tetragonal AgCuHgSiS4 in I-4, #82 was studied in r2SCAN+rVV10, where its lattice thermal conductivity along a at 300 K by the Boltzmann equation in r2SCAN equals 0.80 W/(m K), its lattice thermal conductivity along b at 300 K by the Boltzmann equation in r2SCAN equals 0.80 W/(m K), its lattice thermal conductivity along c at 300 K by the Boltzmann equation in r2SCAN equals 0.44 W/(m K), its free path beyond which half of the heat is carried at 300 K by the Boltzmann equation in r2SCAN equals 9.3 nm, its mean lattice thermal conductivity with one isotope of each element at 300 K by the Boltzmann equation in r2SCAN equals 0.68 W/(m K) and its share of the heat-carrying phonons' scattering that is by four-phonon collisions at 300 K by the Boltzmann equation in r2SCAN equals 33.0 %.

Within r2SCAN+rVV10, the (110) surface of Ag2HgGeTeSe3 in Cm is found to have a surface energy of 0.4 J/m².

Within r2SCAN, the (10-11) surface of Ta5Si3N in P63/mcm is found to have a work function of 4.0 eV.

Measurements on Hg2GeSe4 (I-4) find a volume of 25.87 Å³/atom (150 K, diffraction). tetragonal Hg2GeSe4 in I-4, #82 was studied in r2SCAN+rVV10, where its volume equals 26 Å³ per atom.

monoclinic Sr4GeI4 in C2/m, #12 was studied in r2SCAN+rVV10, where its bulk modulus equals 18 GPa.

Within r2SCAN+U, orthorhombic VSO4 in Cmcm, #63 is found to have a bulk modulus of 83 GPa.

D019 MoIr3 was studied in r2SCAN, where its density equals 19.43 g/cm³, its energy above competing phases equals -68 meV/atom, its cohesive energy equals 7.09 eV/atom and its states at Fermi level equals 0.53 per eV per atom.

Within r2SCAN, cubic Ta6RhAu in Pm-3, #200 is found to have a volume of 17 Å³ per atom.

Within r2SCAN+rVV10, monoclinic Hg2Ge2Sb3P in C2, #5 (remark: without scattering by electrons; metallic, and in good metals electrons carry most of the heat; the lattice part leaves out scattering by electrons, so may be too high) is found to have a lattice thermal conductivity along a at 300 K by the Boltzmann equation in r2SCAN of 0.72 W/(m K), a lattice thermal conductivity along b at 300 K by the Boltzmann equation in r2SCAN of 0.81 W/(m K), a lattice thermal conductivity along c at 300 K by the Boltzmann equation in r2SCAN of 0.79 W/(m K), a mean lattice thermal conductivity with one isotope of each element at 300 K by the Boltzmann equation in r2SCAN of 0.76 W/(m K) and a lattice thermal conductivity in its best direction at 300 K by the Boltzmann equation in r2SCAN of 0.81 W/(m K).

zabuyelite (Li2CO3) in C2/c was studied in r2SCAN, where its magnetic moment equals 0.0 μB per atom.

VS2 in P-6m2 was studied in r2SCAN+rVV10, where its density equals 3.62 g/cm³, its energy above competing phases equals 13 meV/atom and its cohesive energy equals 4.75 eV/atom.

Within r2SCAN+rVV10, cubic RuPtBe2 in Fm-3m, #225 is found to have a density of 12.05 g/cm³, an energy above competing phases of 65 meV/atom, a cohesive energy of 5.66 eV/atom and a states at Fermi level of 0.64 per eV per atom.